Computed values

Task: estimate the PBE+D3(BJ) result for monoclinic CrI2 (space group P21, no. 4) ((010) plane strained biaxially by +1.5%) (remark: doubtful: the gap is so narrow that the bands may be inverted).
Answer: average electron effective mass 0.97 mₑ

Q: What does GGA-PBE give for hexagonal Ag2InGaO4 (space group P-6m2, no. 187)?
A: The mass per unit volume is 6.939 g/cm^3, the mean NN distance is 2.102 Å, the lattice constant a is 3.182 Å, the lattice constant c is 25.34 Å and the mean bond length between the Ag site and its 2 nearest neighbours is 2.108 Å.

Task: estimate the GGA-PBEsol result for tetragonal MnFeCo2 (space group P4mm, no. 99) (remark: doubtful).
Answer: net magnetic moment μ 0.63 μB per atom

Q: What does GGA-PBE give for hexagonal ZrNi3C4 (space group P63/m, no. 176)?
A: The net magnetic moment μ is 0.00 μB per atom.

Q: What does GGA-PBE give for rhombohedral HfNbC2 (space group R-3m, no. 166)?
A: The V/N is 11.9 A^3/atom.

Q: What does GGA-PBE give for Ni2GaAs (space group Pmn21) (+1% uniaxial strain along [010])?
A: The lattice constant a is 3.453 Å, the b lattice parameter is 5.505 Å, the lattice constant c is 5.833 Å, the mass per unit volume is 7.848 g/cm^3, the mean NN distance is 2.372 Å and the shortest Ni nearest-neighbour distance is 2.334 Å.

Task: estimate the PBEsol+D3 result for KLaSn2O6 (space group P4/mmm) (started as P4/mmm).
Answer: formation enthalpy -2.35 eV atom⁻¹

Q: What does r²SCAN+D3(BJ) give for rhombohedral AsGaSe2Te (space group R3m, no. 160)?
A: The formation enthalpy is -0.29 eV atom⁻¹.

Task: estimate the SevenNet-0 (machine-learned potential) result for rhombohedral Cd2Be2ZnTe5 (space group R3m, no. 160).
Answer: V/N 29.1 A^3/atom

Q: What does GGA-PBEsol give for hexagonal Cr3Te2Se (space group P-6m2, no. 187)?
A: The mass per unit volume is 6.492 g/cm^3, the mean NN distance is 2.724 Å, the lattice constant a is 3.805 Å, the lattice constant c is 9.999 Å and the mean first-shell distance ⟨R⟩ for the Cr site is 2.760 Å.

Task: estimate the GGA-PBEsol result for rock-salt ZrN (space group Fm-3m, no. 225) ((001) plane strained biaxially by +2%).
Answer: V/N 12.2 A^3/atom
In the lab, unstrained ZrN (Fm-3m) shows a volume of 11.99 Å³/atom (diffraction).

Task: estimate the GGA-PBE result for orthorhombic Zr2CrSi6 (space group C222, no. 21) ((100) plane strained biaxially by -1.2%).
Answer: calculated band-gap energy 0.00 eV

Q: What does GGA-PBE give for tetragonal CaZrO2S (space group P4/mmm, no. 123)?
A: The V/N is 17.6 A^3/atom.

Task: estimate the PET-OMAD-S+D3(BJ) (machine-learned potential) result for hexagonal AlBNAs (space group P-6m2, no. 187) (under 4.5 GPa).
Answer: lowest zone-centre optic mode frequency (negative when imaginary) -213.7 cm-1

Task: estimate the GGA-PBE result for cubic NiPd2In (space group F-43m, no. 216) (under 6 GPa).
Answer: V/N 15.1 A^3/atom

Q: What does MACE-MPA-0 (machine-learned potential) give for PbSnCO (space group R3m) (remark: doubtful: it includes the strain energy of another functional's geometry)?
A: The formation enthalpy is 0.01 eV atom⁻¹.

Task: estimate the HSE06@PBE result for I2O5 (space group P21/c).
Answer: calculated band-gap energy 4.04 eV

Task: estimate the RPBE result for rhombohedral BaTiO3 (space group R3m) (-1.5% uniaxial strain along [0001]).
Answer: lowest zone-centre optic mode frequency (negative when imaginary) 137.5 cm-1, average high-frequency dielectric constant 5.289, orientationally averaged refractive index in the long-wavelength limit 2.300 and optical anisotropy Δn (n_e − n_o) -0.172
When unstrained BaTiO3 (P4mm) is measured, the electronic permittivity is 5.8 (square of refractive index) and the size of the birefringence is 0.064 (single crystal, at 600 nm). When unstrained BaTiO3 (perovskite) is measured, the refractive index is 2.4 (single crystal, n0).

Task: estimate the MACE-MPA-0 (machine-learned potential) result for tetragonal TiNbO4 (space group P-4m2, no. 115) (remark: without LO-TO splitting).
Answer: maximum zone-center phonon frequency (no LO-TO splitting) 543 cm-1

Task: estimate the GGA-PBE result for 2H-Si0.5Ge0.5.
Answer: calculated direct band gap 0.387 eV

Task: estimate the GGA-PBE result for tetragonal HfGeO4 (space group I-4m2, no. 119).
Answer: mass per unit volume 6.943 g/cm^3, mean NN distance 1.943 Å, lattice constant a 3.845 Å, lattice constant c 10.20 Å and mean bond length between the Ge site and its 6 nearest neighbours 1.942 Å

Q: What does r²SCAN give for monoclinic ordered ReS0.25Te1.75 (space group Cm, no. 8) (remark: doubtful: it includes the strain energy of another functional's geometry)?
A: The formation enthalpy is 0.01 eV atom⁻¹.

Task: estimate the DFT-LDA result for orthorhombic CaMgAsI (space group Pmm2, no. 25) (remark: doubtful).
Answer: directional harmonic mean hole mass ⟨1/m_h*⟩⁻¹ 1.865 mₑ

Task: estimate the PET-OMat-S (machine-learned potential) result for hexagonal GaAs (space group P63/mmc, no. 194) (using the AlAs cell parameters).
Answer: lowest zone-centre optic mode frequency (negative when imaginary) 96.92 cm-1

Q: What does DFT-LDA give for hexagonal Mo3Ni3Ge2Si (space group P-6, no. 174)?
A: The density of states within about 0.2 eV of the Fermi energy is 0.817 states/eV per atom.

Task: estimate the r²SCAN result for SiSn (space group F-43m) (remark: doubtful: it includes the strain energy of another functional's geometry).
Answer: total-energy difference E − E_R3m -3.06 meV per atom

Task: estimate the PET-OMat-S (machine-learned potential) result for tetragonal Ca2TiSnO6 (space group P4/mmm, no. 123).
Answer: V/N 12.6 A^3/atom

Task: estimate the GGA-PBE result for tetragonal NiCoSi2 (space group P4/mmm, no. 123).
Answer: formation enthalpy -0.35 eV atom⁻¹

Task: estimate the GGA-PBEsol result for orthorhombic Sn2SbNbO6 (space group Amm2, no. 38).
Answer: formation enthalpy -1.69 eV atom⁻¹

Q: What does vdW-DF-cx give for monoclinic Nb2WCN2 (space group Cm, no. 8)?
A: The density of states within about 0.4 eV of the Fermi energy is 0.135 states/eV per atom.

Task: estimate the GGA-PBE result for rhombohedral ScGa2AlO6 (space group R3, no. 146) (+1% uniaxial deformation along [11-20]).
Answer: calculated band-gap energy 3.76 eV

Task: estimate the GGA-PBEsol result for orthorhombic TaNb3AsP3 (space group Pmm2, no. 25).
Answer: V/N 15.9 A^3/atom